When TiZn₂Sr₂N₄ (space group P3̄m1, no. 164) is calculated with DFT (r2SCAN), the net spin moment is 0.00 Bohr magnetons per atom.
We ran hybrid DFT (HSE06) on FeMnF₅ (space group C2/c, no. 15) and found that its net spin moment is 0.00 Bohr magnetons per atom.
We ran r²SCAN+U on CuFeO₂ (cuprous ferrite) (space group I4̄m2, no. 119) and found that its net spin moment is 0.00 Bohr magnetons per atom. Measurements on CuFeO2 (delafossite, rhombohedral, R-3m) find a saturation moment per atom of 1.25 μB (powder, in a saturating field, 8 K, pulsed-field magnetization).
We ran DFT (r2SCAN) on Ti₃C (space group Immm, no. 71) and found that its net spin moment is 0.00 Bohr magnetons per atom.
When Cu₂OF₂ (space group C2/c, no. 15) is calculated with r²SCAN+rVV10, the net spin moment is 0.00 Bohr magnetons per atom.
When AlCrV (space group P3̄m1, no. 164) is calculated with DFT (r2SCAN), the net spin moment is 0.31 Bohr magnetons per atom.
When Fe₂SrOS₂ (space group Pmmn, no. 59) is calculated with DFT (r2SCAN), the net spin moment is 0.00 Bohr magnetons per atom.
When Ta₃TiN₄ (space group Pm3̄m, no. 221) is calculated with DFT (r2SCAN), the net spin moment is 0.00 Bohr magnetons per atom.
We ran r²SCAN+U on FeCuHoSrO₅ (space group P4mm, no. 99) (remark: 4f moments left out) and found that its net spin moment is 0.00 Bohr magnetons per atom.
When MnGeO4 (space group Pmn21) is calculated with r²SCAN+U, the net spin moment is 0.00 Bohr magnetons per atom.
We ran DFT (r2SCAN) on Fe₅CuN₄ (space group C2/m, no. 12) and found that its net spin moment is 0.00 Bohr magnetons per atom.
When Fe₄Mn (space group Fmmm, no. 69) is calculated with DFT (r2SCAN), the net spin moment is 0.00 Bohr magnetons per atom.
We ran r²SCAN+rVV10 on GeBN₂Cl (space group Pca2₁, no. 29) and found that its net spin moment is 0.00 Bohr magnetons per atom.
We ran DFT (r2SCAN) on Be₃TiZr₂Si₃ (space group P6̄2m, no. 189) and found that its net spin moment is 0.00 Bohr magnetons per atom.
We ran DFT (r2SCAN) on Sn₂Al₃F₁₇ (space group P1̄, no. 2) and found that its net spin moment is 0.00 Bohr magnetons per atom.
When MoNi₂O₅ (space group Cc, no. 9) is calculated with r²SCAN+U, the net spin moment is 0.00 Bohr magnetons per atom.
When WZrBaN₄ (space group Pna2₁, no. 33) is calculated with DFT (r2SCAN), the net spin moment is 0.00 Bohr magnetons per atom.
When Cd₂CaCl₆ (space group C2/m, no. 12) is calculated with DFT (r2SCAN), the net spin moment is 0.00 Bohr magnetons per atom.
When ZrSc₃N (space group P3̄m1, no. 164) is calculated with DFT (r2SCAN) (remark: the magnetic order is undecided), the net spin moment is 0.00 Bohr magnetons per atom.
We ran DFT (r2SCAN) on SnTa (space group Imm2, no. 44) and found that its net spin moment is 0.00 Bohr magnetons per atom.
We ran r²SCAN+rVV10 on Mn₂Zn₄Ba₂As₂Te₅ (space group I4̄m2, no. 119) and found that its net spin moment is 0.00 Bohr magnetons per atom.
We ran DFT (r2SCAN) on ZrZn₂GeN₄ (space group Pmn2₁, no. 31) and found that its net spin moment is 0.00 Bohr magnetons per atom.
When AgPd₄Ni₄ (space group I4/mmm, no. 139) is calculated with DFT (r2SCAN) (remark: the magnetic order is undecided), the net spin moment is 0.45 Bohr magnetons per atom.
When Sn₂Ca₆O₇F₂ (space group P3̄, no. 147) is calculated with DFT (r2SCAN), the net spin moment is 0.00 Bohr magnetons per atom.
We ran DFT (r2SCAN) on Au₂VN (space group C2/m, no. 12) and found that its net spin moment is 0.00 Bohr magnetons per atom.
When In₃ScO₆ (space group Pcca, no. 54) is calculated with DFT (r2SCAN), the net spin moment is 0.00 Bohr magnetons per atom.
We ran DFT (r2SCAN) on NbMg₂N₃ (space group Cc, no. 9) and found that its net spin moment is 0.00 Bohr magnetons per atom.
When CuSbTeSe (space group P3m1, no. 156) is calculated with r²SCAN+rVV10, the net spin moment is 0.00 Bohr magnetons per atom.
When PtNi₄Co₄ (space group I4/mmm, no. 139) is calculated with DFT (r2SCAN), the net spin moment is 1.18 Bohr magnetons per atom.
When Ti3Nb2Mn6Sn (space group P-3m1) is calculated with DFT (r2SCAN), the net spin moment is 0.00 Bohr magnetons per atom.
We ran DFT (r2SCAN) on ReNaSiO₆ (space group R3̄, no. 148) and found that its net spin moment is 0.00 Bohr magnetons per atom.
When ZrScMgYO₆ (space group R3, no. 146) is calculated with DFT (r2SCAN), the net spin moment is 0.00 Bohr magnetons per atom.